Calculated properties

triclinic Si6C5Ge [P1, no. 1], N on the C site (NC) (site 3 of 5), substituted fraction x = 1/10 by GGA-PBE → length of lattice vector a 3.155 angstrom, b-axis length 5.656 angstrom, unit-cell parameter c 8.590 angstrom, mean distance between the dopant and its 4 nearest neighbours 1.992 angstrom, ΔV/V (per-atom volumes) -0.503 %
orthorhombic FePtPdNi [Pmmm, no. 47], Ge on the Ni site (GeNi), x_Ge = 12.5% by GGA-PBE → length of lattice vector a 3.643 angstrom, b-axis length 3.877 angstrom, unit-cell parameter c 3.903 angstrom, mean distance between the dopant and its 12 nearest neighbours 2.728 angstrom, ΔV/V (per-atom volumes) 0.914 %
Ge5Si3 [R3m] by GGA-PBEsol → length of lattice vector a 3.952 angstrom, unit-cell parameter c 38.70 angstrom
tetragonal Zn3PbSn2P6 [P-4m2, no. 115], Se on the P site (SeP) (site 2 of 3), substituted fraction x = 1/12 by GGA-PBE → length of lattice vector a 4.115 angstrom, unit-cell parameter c 17.18 angstrom, mean distance between the dopant and its 4 nearest neighbours 2.651 angstrom, ΔV/V (per-atom volumes) 2.449 %
willemite-II Si3N4 [I-43d, no. 220], Ge on the Si site (GeSi), substituted fraction x = 1/12 by r2SCAN meta-GGA → length of lattice vector a 6.472 angstrom, mean distance between the dopant and its 4 nearest neighbours 1.841 angstrom, ΔV/V (per-atom volumes) 1.426 %
Hf5NbCN5 [P3m1] by GGA-PBE → length of lattice vector a 3.219 angstrom, unit-cell parameter c 15.71 angstrom
Al7P2As5 [R3m], Hg substituting for Al (site 7 of 7), 1 in 28 by r2SCAN meta-GGA → length of lattice vector a 3.976 angstrom, unit-cell parameter c 68.54 angstrom, mean distance between the dopant and its 4 nearest neighbours 2.607 angstrom, ΔV/V (per-atom volumes) 0.669 %
lautite (CuAsS), Ag on the Cu site (AgCu), substituted fraction x = 1/8 by GGA-PBE → length of lattice vector a 11.51 angstrom, b-axis length 3.857 angstrom, unit-cell parameter c 5.525 angstrom, mean distance between the dopant and its 4 nearest neighbours 2.526 angstrom, ΔV/V (per-atom volumes) 2.359 %
rhombohedral GaAlSb2 [R3m, no. 160], Si on the Ga site (SiGa), substituted fraction x = 1/7 by GGA-PBE → length of lattice vector a 4.406 angstrom, unit-cell parameter c 21.60 angstrom, mean distance between the dopant and its 4 nearest neighbours 2.667 angstrom, ΔV/V (per-atom volumes) 0.386 %
rhombohedral K3SbSe4 [R3c, no. 161], S on the Se site (SSe) (4-fold site), substituted fraction x = 1/16 by GGA-PBEsol → length of lattice vector a 11.44 angstrom, unit-cell parameter c 13.28 angstrom, average distance from the dopant atom to the nearest neighboring atom 2.354 angstrom, ΔV/V (per-atom volumes) -0.532 %
trigonal HgZnSeTe [P3m1, no. 156] by GGA-PBE → length of lattice vector a 4.390 angstrom, unit-cell parameter c 7.192 angstrom, theoretical density 6.535 g/cm3, mean nearest-neighbour distance 2.591 angstrom, mean nearest-neighbour (NN) distance of tellurium for a coordination number of 4 2.726 angstrom
Al4CO4 [Cmc21] by GGA-PBEsol → length of lattice vector a 5.762 angstrom, b-axis length 8.551 angstrom, unit-cell parameter c 9.122 angstrom; vs experiment: a = 5.76, b = 8.537, c = 9.121 Å (diffraction, on the paper's own axes)
InGaSbAs [P3m1] by GGA-PBE → length of lattice vector a 4.365 angstrom, unit-cell parameter c 7.197 angstrom, theoretical density 5.330 g/cm3, mean nearest-neighbour distance 2.596 angstrom, separation of the closest pair of atoms 2.512 angstrom
rhombohedral InGaZnO4 [R3m, no. 160], Cd on the Ga site (CdGa), substituted fraction x = 1/4 by GGA-PBE → length of lattice vector a 3.404 angstrom, unit-cell parameter c 26.27 angstrom, mean distance between the dopant and its 5 nearest neighbours 2.170 angstrom, ΔV/V (per-atom volumes) 3.073 %
polar orthorhombic ZrO2, Hf on the Zr site (HfZr), substituted fraction x = 1/8 by GGA-PBEsol → length of lattice vector a 5.252 angstrom, b-axis length 5.047 angstrom, unit-cell parameter c 5.067 angstrom, mean distance between the dopant and its 7 nearest neighbours 2.137 angstrom, ΔV/V (per-atom volumes) -0.371 %
orthorhombic Ba2SrTi3O9 [Amm2, no. 38] by GGA-PBEsol → length of lattice vector a 3.939 angstrom, b-axis length 16.86 angstrom, unit-cell parameter c 5.645 angstrom
Zn5S2Se2Te [I-4m2], Al substituting for Zn (next to 4 S), 20% Al by r2SCAN meta-GGA → length of lattice vector a 4.106 angstrom, unit-cell parameter c 27.19 angstrom, mean distance between the dopant and its 4 nearest neighbours 2.353 angstrom, ΔV/V (per-atom volumes) 1.980 %
trigonal InGa3TeSe3 [P3m1, no. 156], -2.4% biaxial strain in the (0001) plane, indexed on the ordered cell by PBE+D3(BJ) → length of lattice vector a 3.823 angstrom, unit-cell parameter c 16.50 angstrom
Li2InFeO4 [F222] by GGA-PBE → length of lattice vector a 5.989 angstrom, b-axis length 5.991 angstrom, unit-cell parameter c 9.236 angstrom
InBP2 [R3m], Zn substituting for In, 1 in 7 by GGA-PBE → length of lattice vector a 3.623 angstrom, unit-cell parameter c 18.91 angstrom, mean distance between the dopant and its 4 nearest neighbours 2.321 angstrom, ΔV/V (per-atom volumes) -3.253 %
skutterudite CoP3, Ni on the Co site (NiCo), substituted fraction x = 1/8 by GGA-PBE → length of lattice vector a 7.731 angstrom, mean distance between the dopant and its 6 nearest neighbours 2.265 angstrom, ΔV/V (per-atom volumes) 0.516 %
AlBSb2 [P3m1] by GGA-PBEsol → length of lattice vector a 3.977 angstrom, unit-cell parameter c 6.809 angstrom
rhombohedral Ba2SrPt3Sb3 [R32, no. 155], Sn on the Sb site (SnSb), substituted fraction x = 1/12 by GGA-PBEsol → length of lattice vector a 7.852 angstrom, unit-cell parameter c 14.15 angstrom, mean distance between the dopant and its 3 nearest neighbours 2.604 angstrom, ΔV/V (per-atom volumes) -0.068 %
rhombohedral Mg2SnSiO6 [R3, no. 146], Ga on the Sn site (GaSn), substituted fraction x = 1/4 by r2SCAN meta-GGA → length of lattice vector a 5.002 angstrom, unit-cell parameter c 13.61 angstrom, mean distance between the dopant and its 6 nearest neighbours 2.005 angstrom, ΔV/V (per-atom volumes) -1.214 %